DFT results

caesium chromate in Pnma / hybrid DFT (HSE06) / computed direct band gap 4.68 eV / computed Eg^SOC 4.66 eV
RuOsTe4 in P2/m / DFT (r2SCAN) / computed direct band gap 1.16 eV / computed Eg^SOC 0.58 eV
PbCd(CO3)2 in R-3 / DFT (r2SCAN) / computed direct band gap 4.29 eV / computed Eg^SOC 3.76 eV
NaCoCrSe3 in P21/m / hybrid DFT (HSE06) / computed direct band gap 1.47 eV
CsCuCdO2 in P2/c / hybrid DFT (HSE06) / computed direct band gap 3.02 eV / computed Eg^SOC 2.79 eV
SrMo(PO4)2 in P-1 / hybrid DFT (HSE06) / computed direct band gap 2.49 eV
Sr2WN3 in P-1 / hybrid DFT (HSE06) / computed direct band gap 1.75 eV / computed Eg^SOC 1.72 eV / computed SOC-corrected minimum direct gap 1.76 eV
Ti3VO8 in C222 / r2SCAN+U / computed direct band gap 1.34 eV
CsTl3Se2 in C2/m / r2SCAN+rVV10 / computed direct band gap 1.42 eV / computed Eg^SOC 0.81 eV
MgGe2O5 in P-1 / GW (G₀W₀@r2SCAN) / computed direct band gap 5.66 eV / QP weight at the VBM 0.79 / quasiparticle renormalization factor Z at the CBM 0.84 / computed Eg^SOC 5.57 eV / computed SOC-corrected minimum direct gap 5.66 eV
RbCeZn2Br8 in R-3 / hybrid DFT (HSE06) / computed direct band gap 4.18 eV
SrBi2Nb2O9 in Cmc21 / hybrid DFT (HSE06) / computed direct band gap 3.64 eV / computed Eg^SOC 3.67 eV / computed SOC-corrected minimum direct gap 3.67 eV; vs expt.: band gap = 3.43 eV (powder, UV-visible absorption edge), band gap = 3.43 eV (orthorhombic)
KCaGeBr5 in C2/c / r2SCAN+rVV10 / computed direct band gap 3.52 eV
CaCoN in P42/mmc / hybrid DFT (HSE06) / computed direct band gap 0.74 eV
Cs3NdHo2Se6 in C2/m / hybrid DFT (HSE06) (remark: 4f levels left out) / computed direct band gap 3.00 eV
VTe4O12 in P1 / hybrid DFT (HSE06) / computed direct band gap 2.61 eV / computed Eg^SOC 2.57 eV
CuC8H16S4Br in I4 / hybrid DFT (HSE06) / computed direct band gap 3.99 eV / computed Eg^SOC 3.88 eV
Ag2BiAlS4 in Pmn21 / hybrid DFT (HSE06) / computed direct band gap 2.27 eV / computed Eg^SOC 1.66 eV / computed SOC-corrected minimum direct gap 1.81 eV
(Br3)(AsF6) in P-1 / r2SCAN+rVV10 / computed direct band gap 2.05 eV
NaMnFe2(PO4)3 in C2/c / hybrid DFT (HSE06) / computed direct band gap 2.61 eV
Li2ScNpS4 in P2/m / hybrid DFT (HSE06) / computed direct band gap 0.85 eV
Cs2Rb2CdAs2 in R-3m / hybrid DFT (HSE06) / computed direct band gap 1.39 eV / computed Eg^SOC 1.13 eV
pyrochlore erbium ruthenate / hybrid DFT (HSE06) (remark: 4f levels left out) / computed direct band gap 1.77 eV
Sr2Ti7O16 in R-3 / hybrid DFT (HSE06) / computed direct band gap 4.22 eV / computed Eg^SOC 4.16 eV
LiGa4I5 in I4 / r2SCAN+rVV10 / computed direct band gap 1.90 eV / computed Eg^SOC 1.85 eV
IrOF2 in Pca21 / hybrid DFT (HSE06) / computed direct band gap 0.79 eV
AgPuTe2 in P-421m / hybrid DFT (HSE06) / computed direct band gap 1.22 eV
silver potassium nitrate in C2/c / hybrid DFT (HSE06) / computed direct band gap 4.01 eV / computed Eg^SOC 3.90 eV
magnesium selenide in R3m / hybrid DFT (HSE06) / computed direct band gap 3.68 eV / computed Eg^SOC 3.55 eV / computed SOC-corrected minimum direct gap 3.55 eV; vs expt.: MgSe (zinc blende, F-43m): band gap = 4.05 eV (300 K); MgSe (zincblende, F-43m): band gap = 4.0 eV
RuAsO4 in I41md / hybrid DFT (HSE06) / computed direct band gap 1.41 eV
BaSr4U3O14 in Cmce / DFT (r2SCAN) / computed direct band gap 2.29 eV / computed Eg^SOC 1.93 eV
ScIn(BO3)2 in R-3 / GW (G₀W₀@r2SCAN) / computed direct band gap 7.12 eV / QP weight at the VBM 0.79 / quasiparticle renormalization factor Z at the CBM 0.84 / computed Eg^SOC 6.81 eV / computed SOC-corrected minimum direct gap 7.11 eV